First-principles data

silver thiophosphate(120) surface in Pmn21, #31 by r2SCAN meta-GGA → surface energy 0.21 J/m²
Rh4Pd2Be5 in I4/mmm, #139 by r2SCAN meta-GGA → formation energy -0.58 eV per atom
ZnMo2F12 in R-3, #148 by r²SCAN+U+rVV10 → volume 12.9 Å³ per atom
TlGaI4 in P21/c, #14 by HSE06 hybrid DFT → calculated band gap 3.42 eV
Hf9Ta7N24 in P2 by r2SCAN meta-GGA → volume 12.2 Å³ per atom
Li2Ta5Os3Ir3Al2Sn3 in C2 by r2SCAN meta-GGA → formation energy -0.50 eV per atom
magnesium oxide by HSE06 hybrid DFT → calculated band gap 6.61 eV [experiment: band gap 7.8 eV (magnesia)]
gallium monoxide in C2/m, #12 by a learned potential, on a structure that the potential relaxed and DFT didn't → volume by a learned potential, on a structure that it relaxed and DFT didn't 13.62 Å³ per atom, formation energy by a learned potential, on a structure that it relaxed and DFT didn't -1.686 eV per atom, energy above rivals by a learned potential, on a structure that it relaxed and DFT didn't 221 meV per atom
W5Ge3 in I4/mcm, #140 by r2SCAN meta-GGA → density 15.62 g/cm³, energy above competing phases 225 meV/atom, cohesive energy 6.21 eV/atom, states at Fermi level 0.50 per eV per atom
Sr4Co3TeO12 in R-3, #148 by r²SCAN+U → mass that the first step gives off as O2 1.3 %
Be13Al2Si13P28(101) surface in P1, #1 by r2SCAN meta-GGA (remark: may be polar) → surface energy 1.22 J/m²
NaGeS2 in P-1, #2 by r2SCAN meta-GGA → density 2.69 g/cm³, energy above competing phases 2 meV/atom, cohesive energy 3.55 eV/atom
SrCaSn in Pnma, #62 by r2SCAN meta-GGA → calculated least direct gap 0.60 eV, calculated band gap with spin-orbit coupling 0.56 eV
KZr4O2N3 in R-3m, #166 by r2SCAN meta-GGA → volume 12.9 Å³ per atom
Ca8Sb5O2I in I422 by r2SCAN meta-GGA → net magnetic moment 0.00 μB per atom
Au4Ti11N8(0001) surface in R-3m, #166 by DFT (PBEsol) → surface energy 1.07 J/m²
FeW17S36 in Amm2, #38 by r²SCAN+rVV10 → volume 18.1 Å³ per atom
RbKTa2Te2O12 in Imm2 by r2SCAN meta-GGA → volume 15.1 Å³ per atom
NaMoSeS in P-1, #2 by r2SCAN meta-GGA → bulk modulus 75 GPa
Ni9Al4Si12 in F-43m by r2SCAN meta-GGA → volume 12.9 Å³ per atom
K2Zn3Se4 in P-4m2, #115 by r²SCAN+rVV10 → shear modulus 22 GPa, Young's modulus 57 GPa
Sr11CdSn12O24 in Amm2 by HSE06+D3 → net magnetic moment 0.00 μB per atom
LiAcMo6Se6S2 in P1 by r²SCAN+rVV10 → density 6.93 g/cm³, energy above competing phases 3 meV/atom, cohesive energy 4.99 eV/atom
ordered RaIn1.75Al0.25Te4 in Pm, #6 by r²SCAN+rVV10 → formation energy -0.93 eV per atom
gadolinium zirconate in Cc, #9 by r2SCAN meta-GGA → bulk modulus 177 GPa [experiment: Gd2Zr2O7 (pyrochlore, Fd-3m): bulk modulus 178 GPa]
CuCrMo2O8(001) surface in P-1, #2, on: cation by r²SCAN+U → adsorption energy of H2O on a metal or metalloid ion -1.06 eV, adsorption energy of NH3 on a metal or metalloid ion -1.54 eV, adsorption energy of H2O on a metal or metalloid ion less that of NH3 0.48 eV
La2AgPO2 in P63/mmc, #194 by DD-r²SCANH with spin-orbit coupling → calculated band gap 1.00 eV
KSc3S5 in P21/m by r²SCAN+rVV10 → net magnetic moment 0.00 μB per atom
Mn2TiGe in Fm-3m, #225 by r2SCAN meta-GGA → shear modulus 53 GPa, Young's modulus 134 GPa
PbLu3Bi8Sc4Te24 in R3m, #160 by r²SCAN+rVV10 → density 7.04 g/cm³, cohesive energy 3.62 eV/atom, states at Fermi level 0.243 per eV per atom
Cs3GeTe3 in C2/c by r²SCAN+rVV10 → volume 43.5 Å³ per atom [experiment: volume 43.44 Å³/atom (diffraction)]
KLa3TeSe2 in P4/nmm, #129 by r²SCAN+rVV10 → volume 36.2 Å³ per atom